Computed values

Formula & Space group & System & Theory & Volume per atom [Å3/atom] & measured \\
\hline
Ti3Sn & Pmmn & - & r2SCAN & 17.8 & - \\
antiperovskite Mg$_3$NBi & - & at a pressure of 5 GPa & PET-OMat-S+D3(BJ) (machine-learned potential) & 15.8 & - \\
Cu$_2$GeSTe$_2$ & Imm2 & - & WC & 23.8 & - \\
Rb$_2$Zn$_2$OS$_2$ & C2/m & - & HISS & 22.0 & - \\
InAlSb2 & P-4m2 & +1.6% biaxial strain in the (001) plane & PBEsol & 32.3 & - \\
YSi2TaO8 & I-4m2 & - & SG4 & 11.0 & - \\
HfV3Si2C6 & P3m1 & - & optB88-vdW & 11.8 & - \\
PbHg$_4$Se$_5$ & I-4m2 & - & PBEsol & 30.7 & - \\
GaAl2As3 & I-4m2 & at 3 GPa & LDA & 21.6 & - \\
BaNiF6 & R-3 & - & PBEsol+U & 13.9 & - \\
Ca$_2$CoNiN$_2$ & Pmmm & - & LDA & 13.8 & - \\
NaInO$_2$ & I-42d & - & optB88-vdW & 15.9 & - \\
zinc-blende Si$_{0.5}$Ge$_{0.5}$ & F-43m & - & r2SCAN+SOC & 21.3 & - \\
MgCdZnS3 & R3m & - & PET-OMAD-S (machine-learned potential) & 22.1 & - \\
chalcopyrite AgGaS$_2$ & - & - & PET-MAD-S 1.6 (machine-learned potential) & 21.5 & volume = 21.30 Å³/atom (diffraction) \\
Cs$_2$RbZn$_3$H$_9$ & R-3m & - & vdW-DF2 & 15.6 & - \\